Compound & Symmetry & Functional & Remark & Calculated energy gap [eV] & measured \\
\hline
ilmenite-type GeMgO$_{3}$ & R$\bar{3}$ & DD-r2SCANH with spin-orbit coupling & - & 7.56 & GeMgO3 (Pbca): optical gap = 5.68 eV (polycrystal, 295 K, diffuse reflectance) \\
Sc6Te2Se & C2/m & r2SCAN & - & 0.00 & - \\
monoclinic AlO$_{7}$Sn$_{2}$Tb & P2$_{1}$/c & r2SCAN+rVV10 & 4f levels left out & 2.90 & - \\
SrYSi4N7 & P63mc & HSE06 & - & 4.20 & - \\
MgSn(BO3)2 & R-3 & G0W0 with spin-orbit coupling & - & 7.04 & - \\
monoclinic K$_{2}$S$_{3}$Si & C2/m & HSE06 & - & 3.83 & - \\
Mg$_{2}$BN$_{2}$Cl & C2/c & HSE06 & - & 4.78 & - \\
ZrCuSiAs-type AsLaOZn & - & HSE06 & - & 1.32 & band gap = 1.5 eV (tetragonal ZrCuSiAs-type, quoted from earlier work) \\
trigonal Be$_{2}$CaN$_{2}$ & P$\bar{3}$m1 & r2SCAN & - & 2.33 & - \\
orthorhombic Hf$_{4}$O$_{32}$PbSr$_{23}$ & Cmmm & r2SCAN0 & - & 5.03 & - \\
monoclinic C$_{6}$F$_{2}$N$_{10}$O$_{10}$ & P2$_{1}$/c & GW (G₀W₀@r2SCAN) & - & 5.48 & - \\
Al2GeO5 & Pnnm & HSE06 & - & 5.74 & - \\
rhombohedral O$_{3}$SnSr & R$\bar{3}$ & HSE06 & - & 4.51 & O3SnSr (perovskite, Pnma): optical gap = 4.06 eV \\
NdTe & Fm-3m & r2SCAN & 4f levels left out & 0.00 & - \\
orthorhombic O$_{3}$Pb$_{2}$Sr & Pnma & DD-r2SCANH with spin-orbit coupling & - & 2.91 & - \\
monoclinic P$_{2}$Se$_{3}$ & P2$_{1}$/c & HSE06 & - & 2.48 & - \\
MgHgCd2S4 & Pmn21 & r2SCAN+rVV10 & - & 1.69 & - \\
Cu2ZnSiSe3S & Pc & HSE06 & - & 2.30 & - \\
Ca8TaNb7O24(O2)4 & P1 & G0W0 with spin-orbit coupling & - & 5.40 & - \\
tetragonal Ag$_{2}$GeHgTe$_{4}$ & I$\bar{4}$ & HSE06 & - & 0.51 & - \\
KTlSrNb6Cl18 & R3 & HSE06 & - & 1.61 & - \\
BaB2O4 & R3c & HSE06 & - & 6.61 & band gap = 6.2 eV (direct) \\
tetragonal CuLaOSe & P4/nmm & HSE06 & - & 2.71 & band gap = 2.82 eV \\
In4AsP3 & Amm2 & HSE06 & - & 1.10 & - \\
Ho3AlC3 & Pmma & r2SCAN+D4 & 4f levels left out & 0.00 & - \\
rhombohedral Ge$_{2}$MnSe$_{4}$ & R$\bar{3}$m & HSE06 & - & 0.00 & - \\
tetragonal MgP$_{2}$Sn & I$\bar{4}$2d & HSE06+D3 & - & 2.26 & - \\
cubic Ba$_{3}$O$_{4}$Sr & Pm$\bar{3}$m & G0W0 with spin-orbit coupling & - & 3.95 & - \\
orthorhombic GaLaO$_{3}$ & - & HSEsol & - & 5.66 & band gap = 4.4 eV \\
Mg4PtAl3Cr4S16 & P2/m & HSE06 & - & 0.71 & - \\
rhombohedral Ba$_{7}$LaO$_{16}$Sr$_{8}$ & R$\bar{3}$m & r2SCAN0 & - & 0.00 & - \\
chalcopyrite ZnSnAs2 & I-42d & r2SCANh & - & 0.81 & band gap = 0.75 eV \\